Simulation summary

[r2SCAN] Pb4CdS5 [I4]: average volume per atom = 26 Å³/atom
[PBEsol] Ti8Ir2AgAu [I4/mmm, #139]: average volume per atom = 16 Å³/atom
[PET-OMAD-S (machine-learned potential)] Sr2PdO3 [Immm, #71]: average volume per atom = 15 Å³/atom [measured: volume 15.10 Å³/atom (diffraction)]
[HSE06] TiV3In2 [Amm2]: average volume per atom = 16 Å³/atom
[GAM] Sb2Ga2O4SeS [I4mm, #107]: average volume per atom = 17 Å³/atom
[r²SCAN+D3(BJ)] TaWS4 [Pmma]: average volume per atom = 19 Å³/atom
[MEAM (force field)] CoPd3 [R-3m]: average volume per atom = 14 Å³/atom
[Stillinger-Weber (force field)] Cd4SSeTe2 [Amm2, #38]: average volume per atom = 30 Å³/atom
[MACE-MPA-0 (machine-learned potential)] RhPtAl2 [P4/mmm, #123]: average volume per atom = 14 Å³/atom
[r²SCAN+D3(BJ)-ATM] CdSn2I6 [C2/m, #12]: average volume per atom = 40 Å³/atom
[rev-vdW-DF2] MoWVReTe8 [Cm]: average volume per atom = 25 Å³/atom
[PBEsol] Ta2Ru [P4/mmm, #123]: average volume per atom = 16 Å³/atom
[HSE06] CaLa2AgAu5 [Amm2, #38]: average volume per atom = 24 Å³/atom
[r2SCAN] Ag5Cu4 [I4/mmm]: average volume per atom = 15 Å³/atom
[PET-OMAD-S (machine-learned potential)] Y6Cu2Zn3Ag [I4mm]: average volume per atom = 21 Å³/atom
[r2SCAN] Rb8Pt2As3P [Cm]: average volume per atom = 40 Å³/atom
[PET-MAD-S 1.6 (machine-learned potential)] MgTi2CuZn2CdSi2 [Amm2, #38]: average volume per atom = 16 Å³/atom
[PBEsol] Ti2IrSi2 [C2/m, #12]: average volume per atom = 15 Å³/atom
[vdW-DF2] Zr6CuGaGe [P-6, #174]: average volume per atom = 21 Å³/atom
[MACE-MPA-0 (machine-learned potential)] Hf2Ir6B [Fm-3m]: average volume per atom = 15 Å³/atom
[PET-OMAD-S (machine-learned potential)] Mg2Hf2Pt4Sb3As [C2, #5]: average volume per atom = 20 Å³/atom
[r²SCAN+rVV10] copper diselenide (CuSe2) [P6_3/mmc, #194]: average volume per atom = 20 Å³/atom [measured: CuSe2 (Pnnm): volume 19.43 Å³/atom (diffraction)]
[r2SCAN] Ga3AlNAs3 [Pmm2]: average volume per atom = 19 Å³/atom
[r2SCAN] Cu2HPS4 [P1]: average volume per atom = 17 Å³/atom